First-principles data

compound & symmetry & case & functional & remark & result & experiment \\
\hline
SrV$_2$Sb$_2$O$_7$ & R32 & - & r2SCAN & - & computed gap between filled and empty bands at the mesh's k-points, which can be wider than the band gap (0 if under 0.1 eV) 1.52 eV & - \\
tetragonal thallium indium diselenide & I4/mcm & - & r2SCAN & - & lattice constant a 8.172 Å; lattice constant c 6.904 Å; density 6.873 g/cm³; mean distance to the nearest neighbour 2.831 Å & a = 8.075 Å, density = 7.18 g/cm³ (tetragonal, single crystal, 293 K) \\
Ga$_2$NP & P$\bar{6}$m2 & - & rVV10 & - & lowest optical phonon at the zone centre (negative if imaginary) -211.7 cm⁻¹ & - \\
CsLaNb$_2$O$_7$ & P4/mmm & -2% uniaxial deformation along [100] & PBE & - & computed band gap 1.57 eV & - \\
Ca2MgPdHg & Imm2 & - & PET-OMat-S (machine-learned potential) & - & volume 25.6 Å³ per atom & - \\
Cu$_4$AlGa$_3$O$_8$ & P$\bar{3}$m1 & - & PBE & - & computed smallest direct gap 1.631 eV & - \\
Pb$_3$SSe$_2$ & C2/m & +2.4% isotropic strain within the (001) plane & r2SCAN & - & energy relative to the unstrained cell 7.447 meV/atom; mean in-plane stress, positive in tension 1.726 GPa & - \\
L12 NbRu$_3$ & - & pressurized to 7.5 GPa & r2SCAN & - & volume 14.3 Å³ per atom & - \\
Ti$_2$MoFe & P2/m & -2% uniaxial deformation along [001] & EAM (force field) & doubtful: it relaxed to a cell whose proportions differ from the given one's by over 8% & volume 15.3 Å³ per atom & - \\
TaVSe$_5$ & Pm & -1% isotropic strain within the (001) plane & PBE+D3(BJ) & - & longest distance from V to its first shell of neighbours 2.343 Å; strain normal to the (001) plane 0.274 % & - \\
BaCaPb$_2$O$_6$ & P4/mmm & fixed BaCaHf$_2$O$_6$ cell & PBEsol & - & mean distance to the nearest neighbour 2.219 Å; mean distance from the Pb site to its 6 nearest neighbours 2.055 Å & - \\
MnFe2Pd3Ni6 & Pmm2 & +2.4% biaxial strain in the (001) plane, other dimensions held & vdW-DF-C09 & - & net moment 1.20 μB per atom & - \\